DFT results

Formula	Space group	System	Method	Remark	Result	observed
orthorhombic GeSb₂O₇	Pnma, #62	-	r2SCAN+rVV10	-	formation energy -1.57 eV/atom	-
NaMnNbO3	P3m1	-	r2SCAN+U	-	magnetisation with spins free to turn 0.00 T; net moment per magnetic atom with spins free to turn 0.00 μB	-
Cs3SrPtBi	Pmn21	-	r2SCAN+rVV10	-	bulk modulus 18 GPa	-
trigonal Mn₅NiSi₆	P3, #143	-	DFT (r2SCAN)	-	volume 11.6 Å³/atom	-
orthorhombic Ti₄FeC₃	Pmma, #51	double counting: fixed, bands: pbesol, kelvin: 600	PBEsol+DMFT at 600 K with a fixed double counting, paramagnetic	-	paramagnet's gap by DMFT 0.0 eV; mass enhancement by DMFT 1.84; electronic heat capacity coefficient γ by DMFT, per formula unit 18.7 mJ/(mol K²); paramagnet's largest lasting local moment along one axis by DMFT 1.31 μB; largest instantaneous local moment along one axis by DMFT 2.19 μB	-
tetragonal Ni₂MoO₅	I4₁/amd, #141	-	DFT (r2SCAN)	-	volume 12.5 Å³/atom	-
GaNbWO6	P21	-	DFT (r2SCAN)	-	magnetic moment 0.00 μB/atom	-
rhombohedral FeCrO₃	R-3, #148	-	r2SCAN+U	-	shear modulus 103 GPa; Young's modulus 267 GPa	-
Li6Mn2ON2S	Pc	-	DFT (r2SCAN)	-	density 2.76 g/cm³; energy above competing phases 77 meV/atom; cohesive energy 3.70 eV/atom	-
K2CoO3	Cmce	-	DFT (r2SCAN)	-	volume 16.9 Å³/atom	-
BaMgMoO5	P212121	-	DFT (r2SCAN)	-	magnetic moment 0.00 μB/atom	-
orthorhombic TiFeRh₃ZnGa₂	Pmm2, #25	-	DFT (r2SCAN)	-	largest atomic moment 2.32 μB; magnetisation 0.00 T; size of the spin polarisation at Fermi level 0.00 %; lead of parallel spins over the best other order -61 meV per magnetic atom	-
monoclinic Fe₉Al₁₃Ge₂	C2/m, #12	-	DFT (r2SCAN)	-	bulk modulus 123 GPa	-
YCr2ZrO6	P21	(010) surface	DFT (r2SCAN)	-	surface energy 1.00 J/m2	-
monoclinic Zr₆Mn₇	C2/m, #12	-	DFT (r2SCAN)	-	formation energy -0.10 eV/atom	-
ZnGaSnSb3	P2221	-	r2SCAN+rVV10	-	volume 30.2 Å³/atom	-
CuCoO2	C2/m	-	r2SCAN+U	-	volume 9.9 Å³/atom	CuCoO2 (R-3m): volume = 10.05 Å³/atom (diffraction)
rhombohedral Ge₃TaSb₂₃Se₄₃	R3, #146	-	r2SCAN+rVV10	-	step in the vacuum level across a free layer 0.42 eV	-
tetragonal Ba₂Zn₁₁Mn₂As₂Te₆Se₆	P-4m2, #115	-	hybrid DFT (HSE06)	-	calculated band gap 1.30 eV	-
cubic Sr₃ThFe₄Sn₁₂	Pm-3n, #223	double counting: fixed, bands: pbesol, kelvin: 600	PBEsol+DMFT at 600 K with a fixed double counting	-	magnetic ions' share of the states at the poorer edge of the gap by DMFT, taken as 0 if there is no gap or a wide band sets it 0.00 %	-
rhombohedral Be₂(BO₃)F	R32, #155	-	DFT (r2SCAN)	-	formation energy -3.01 eV/atom	-
La2Te3	P42/nmc	-	r2SCAN+rVV10	-	formation energy -1.84 eV/atom	La2Te3 (I-43d): formation enthalpy = -187.5 kcal/mol, or -1.626 eV/atom (298 K)
orthorhombic ScCo₂Pt	Fmmm, #69	-	DFT (r2SCAN)	the magnetic order is undecided	magnetic moment 0.91 μB/atom	-
rhombohedral Ca₂Mg₃CdNiS₇	R3m, #160	-	DFT (r2SCAN)	-	magnetic moment 0.00 μB/atom	-
tetragonal LaTh₄N₅	I4/m, #87	-	DFT (r2SCAN)	-	volume 17.5 Å³/atom	-
RuIrSe4	Pnma	-	DFT (r2SCAN)	-	density 8.82 g/cm³; energy above competing phases 7 meV/atom; cohesive energy 4.39 eV/atom	-
AgPtAuO2	P3m1	-	DFT (r2SCAN)	-	magnetic moment 0.00 μB/atom	-
monoclinic Na₁₁BiSn₄O₁₆	P2, #3	-	r2SCAN+rVV10	-	shear modulus 57 GPa; Young's modulus 141 GPa	-
monoclinic strontium zirconium trioxide (SrZrO₃)	C2/c, #15	-	DD-r2SCANH with spin-orbit coupling	-	calculated band gap 6.67 eV	-
cubic SnPo (100) surface	Fm-3m, #225	-	r2SCAN+rVV10	-	work function 4.04 eV	-
triclinic BaY₂Mg₂C₃	P-1, #2	-	DFT (r2SCAN)	-	formation energy -0.25 eV/atom	-
MnS2	P-3m1	-	r2SCAN+rVV10	-	shear modulus 25 GPa; Young's modulus 61 GPa	-